Calculated properties

CdHgS2 (space group Pmn21), (100) surface, 8.5 Å film / PW91 / ionisation energy: 5.96 eV
Rb2PdC2 (space group P-3m1, no. 164), (11-20) slab, film thickness 5.3 Å / revPBE / ionisation energy: 1.37 eV
Mo2SeSTe2, atomically thin sheet / PBE0@PBE (remark: doubtful) / ionisation energy: 6.29 eV
delta-GaSe (space group P63mc), sheet, 1 layer / vdW-DF2 / ionisation energy: 5.97 eV; vs measured: GaSe (P-6m2): ionisation energy 5.4 eV (ultraviolet photoemission in ultrahigh vacuum)
β-Si3N4 (space group P63/m), (0001) surface, 5.8 Å film / PBEsol+D3 / ionisation energy: 6.13 eV
zincblende aluminum arsenide (space group F-43m, no. 216), (110) slab, film thickness 16.2 Å / PBEsol+D3(BJ) / ionisation energy: 5.26 eV; vs measured: AlAs (F-43m): ionisation energy 6 eV
tetragonal barium peroxide, (001) slab, film thickness 6.9 Å / r2SCAN+rVV10 / ionisation energy: 4.60 eV
InAl2GaAs3Sb (space group Cm), (010) surface, 8.3 Å film / PBE0@PBE / ionisation energy: 5.74 eV
NaCl-type strontium telluride, (110) slab, film thickness 9.4 Å / HSE06+D3(BJ) / ionisation energy: 4.71 eV
WTeSe (space group Pm, no. 6), atomically thin sheet, 1-layer / PBE+D3(BJ) (remark: doubtful) / ionisation energy: 4.69 eV
In2NP, (100) film, about 8 Å thick (on the ordered crystal's own axes), with Sb for the outermost P / PBEsol / ionisation energy: 5.07 eV
Sn3PbO4, atomically thin sheet / r2SCAN+rVV10 (remark: doubtful) / ionisation energy: 5.78 eV